DFT results

In the lab, In2O3 (Ia-3) shows an ionisation energy of 8.15 eV. Calculations on the (100) surface of In2O3 [Pbcn] (12.0 Å film) with PBE yield an ionization potential of 5.92 eV. In experiments on GaAs (F-43m), the ionisation energy is 5.56 eV. With HSE06@PBE, we obtain for the wurtzite GaAs(10-10) surface (6.9 Å film) an ionization potential of 5.29 eV. Calculations on the InGaMgO4(11-20) surface [R3m] (8.3 Å film) with PBE+D3 yield an ionization potential of 5.93 eV. Calculations on a (100) film of Ga2O3 (about 12 Å thick, with In for the outermost Ga) with PBE yield an ionization potential of 6.77 eV. Calculations on a 2D form of WMoTe4 [Cm] (1 layer) with HSE06@PBE yield an ionization potential of 4.85 eV. With WC, we obtain for the (001) surface of alpha-cristobalite GeO2 [P41212] (18.0 Å film) an ionization potential of 7.99 eV. With HSE06, we obtain for the CuPt-ordered In2AsSb(11-20) surface (4.5 Å film) an ionization potential of 5.35 eV. Experimentally, ZnSe (F-43m) has an ionisation energy of 6.7 eV (sum of band gap and electron affinity). Calculations on a 2D form of ZnSe [P4/nmm] (2 layers) with PBE+D3(BJ) yield an ionization potential of 5.75 eV. With LDA, we obtain for the MgZnSe2(11-20) surface [R3m] (4.1 Å film) an ionization potential of 6.25 eV. With HSE06, we obtain for the Al2O3(11-20) surface [R3m] (9.0 Å film) an ionization potential of 7.75 eV. Calculations on the MgZnO2(100) surface [Ama2] (4.9 Å film) with PBE yield an ionization potential of 5.35 eV. With LDA, we obtain for the Cd3Zn3TeS2Se3(10-10) surface [P31m] (6.3 Å film) an ionization potential of 5.92 eV. With r²SCAN+D3(BJ), we obtain for a 2D form of 4H-SnSe2 [P63mc] (2 layers) an ionization potential of 6.23 eV. Calculations on the NaNbO3(11-20) surface [R3c] (8.2 Å film) with PBE0@PBE yield an ionization potential of 8.68 eV. Calculations on the TiSnO4(010) surface [Cmmm] (13.4 Å film) with LDA yield an ionization potential of 7.62 eV. With HSE06@PBE, we obtain for the Ba2SnO4(001) surface [I4/mmm] (6.7 Å film) an ionization potential of 4.83 eV. In experiments on CuInSe2 (I-42d), the ionisation energy is 5.65 eV (single crystal, (011) face, photoelectron spectroscopy). With PBE+D3, we obtain for the chalcopyrite CuInSe2(110) surface (4.2 Å film) an ionization potential of 5.24 eV. With optB88-vdW, we obtain for the ScAl3N4(010) surface [Cm] (8.0 Å film) an ionization potential of 5.00 eV. Calculations on the (010) surface of Mg2ZnO3 [Immm] (4.3 Å film) with PBE0@PBE yield an ionization potential of 6.85 eV. Calculations on a sheet of SrPb2Sn3O6 with WC (remark: doubtful) yield an ionization potential of 3.14 eV. Calculations on the RbGeCl3(100) surface [P21/m] (21.9 Å film) with HSE06@PBE yield an ionization potential of 6.43 eV. Calculations on a 2D form of HfSSe [P3m1] (3 layers) with r²SCAN+rVV10 (remark: doubtful) yield an ionization potential of 6.17 eV. Calculations on a 2D form of MoAsF [R3m] (1 layer) with LDA (remark: doubtful) yield an ionization potential of 5.96 eV. With PBE+D3(BJ), we obtain for the zinc-blende BP(110) surface (19.2 Å film) an ionization potential of 5.46 eV. Experiment gives SiO2 (amorphous) an ionisation energy of 9.4 eV. With PBEsol+D3(BJ), we obtain for the SiO2(010) surface [Cc] (12.8 Å film) an ionization potential of 5.96 eV. With RPBE, we obtain for a 2D form of Mo2TeS3 an ionization potential of 5.26 eV. With PBE0@PBE, we obtain for a 2D form of Ga2TeSe [P3m1] (2 layers) (remark: doubtful) an ionization potential of 6.15 eV. Calculations on the InGaPAs(100) surface [Pmn21] (8.3 Å film) with HSE06@PBE yield an ionization potential of 5.54 eV. Calculations on a 2D form of tetradymite-type Bi2Te2Se (3 layers) with r²SCAN+D3(BJ) yield an ionization potential of 5.29 eV. With PBE, we obtain for the (11-20) surface of B2NP [P3m1] (4.3 Å film) an ionization potential of 5.37 eV. When GaSe (P-6m2) is measured, the ionisation energy is 5.4 eV (ultraviolet photoemission in ultrahigh vacuum). With PBEsol+D3(BJ), we obtain for a 2D form of 2H β-GaSe (2 layers) an ionization potential of 5.46 eV. Calculations on a 2D form of 2H-VS2 (1 layer) with PBE+D3(BJ) yield an ionization potential of 5.94 eV.